Calculated properties

| formula | space group | case | measured | theory | remark | result |
|---|---|---|---|---|---|---|
| SnGeSi2O8 | Pm | biaxially strained by +2% in the (001) plane | - | PBEsol | - | E_strain 8.430 meV per atom; mean biaxial stress (tension positive) 7.482 GPa |
| TiVO4 | I-4m2 | +3.6% biaxial strain in the (001) plane | - | PBE | - | volume per atom 11.6 Å³ per atom |
| NaLiSiH6 | F-43m | +1% uniaxial strain along [111] | - | r²SCAN | - | E_strain -0.047 meV per atom; tension-positive uniaxial stress 0.593 GPa |
| CdSeMoO6 | - | 2D slab, under an in-plane biaxial strain of +3% | - | PET-MAD-S 1.6 (machine-learned potential) | - | E_strain 10.54 meV per atom; mean in-plane stress (σxx + σyy)/2 (negative in compression) 3.592 N/m |
| Cs2Ga2Br3Cl3 | Fmm2 | - | - | PBEsol | - | mh* (harmonic average over directions) 0.551 m₀ |
| tetragonal GeO2 | - | - | - | SevenNet-l3i5 (machine-learned potential) | - | lowest zone-centre optic mode frequency (negative when imaginary) 155.1 cm^-1 |
| NaReO4 | I4_1/a | (001) in-plane biaxial strain of +3.6%, no out-of-plane cell relaxation | - | r²SCAN+rVV10 | - | calculated bandgap 4.00 eV |
| Li2As3 | C2/m | - | - | LDA | - | formation energy -0.26 eV atom⁻¹ |
| AuCuIn | Cmcm | (001) in-plane biaxial strain of +2%, no out-of-plane cell relaxation | - | PET-MAD-S 1.6 (machine-learned potential) | - | E_strain 8.231 meV per atom; mean biaxial stress (tension positive) 3.680 GPa |
| rock-salt RbCl | Fm-3m | - | band gap = 8.3 eV | GW (G₀W₀@PBE) | - | calculated minimum direct band gap 7.730 eV |
| TaNi3Cu3Ga | Pmmm | -0.8% [100] uniaxial strain | - | PET-OMat-S (machine-learned potential) | - | E_strain 0.118 meV per atom; tension-positive uniaxial stress -0.373 GPa |
| HfSiC2 | R3m | on the lattice of TiSiC2 | - | PBE | - | mean distance to the closest neighbouring atom 1.902 Å; average distance from the Hf site to its 4 nearest neighbors 2.068 Å |
| 1T-SnSe2 | - | -1.5% [1-100] uniaxial strain | unstrained SnSe2 (CdI2 type (C6), P-3m1): smallest direct gap = 1.62 eV (direct transition, optical absorption) | GW (G₀W₀@PBE) | - | calculated minimum direct band gap 1.469 eV |
| Ni3TeO6 | R3 | - | ordered moment = 1.93 μB (for Ni, 1.5 K, neutron powder diffraction) | LDA | - | largest atomic spin magnetic moment 1.385 μB |
| CsLiPb2Cl6 | P4/mmm | at 4.5 GPa | - | PBE | - | effective mass of electrons 0.42 m₀ |
| Pt2Hg3Sn | R3m | - | - | PET-MAD-S 1.6 (machine-learned potential) | without LO-TO splitting | highest-frequency Γ mode without LO–TO splitting 151 cm^-1 |
| NbSnS4 | - | 2D slab | - | r²SCAN | - | average DOS within approximately ±0.2 eV of the Fermi level 0.435 states/eV per atom |
| TiNb2N3 | P-3m1 | - | - | PET-OMat-S (machine-learned potential) | - | volume per atom 10.6 Å³ per atom |
| CuCd2GaS4 | I-42m | - | - | PBE+D3(BJ)+U | - | effective mass of electrons 0.13 m₀ |
| Li7TaO6 | R3 | - | - | r²SCAN | - | calculated minimum direct band gap 5.125 eV |
| Sn2Re2S7Se | P3m1 | biaxially strained by -1% in the (0001) plane | - | PBE+D3(BJ) | - | average DOS within approximately ±0.4 eV of the Fermi level 0.373 states/eV per atom; E_strain 3.282 meV per atom; mean biaxial stress (tension positive) -2.432 GPa |
| ordered Hf0.5Ti0.5O2 | I-4m2 | at 10 GPa | Hf0.5Ti0.5O2 (orthorhombic, Pbcn): optical gap = 3.42 eV (nanostructure, nanocrystalline sputtered film, allowed indirect transition, optical transmission) | PBE | - | calculated bandgap 2.22 eV |
| Ta2WMo2 | Fmmm | -1.6% uniaxial strain along [001] | - | PET-OMAD-S (machine-learned potential) | - | volume per atom 16.2 Å³ per atom |
| RbOH | P2_1/m | - | - | PBE+D3(BJ) | - | mean electronic dielectric constant ε∞ 2.484; directionally averaged long-wavelength refractive index 1.576 |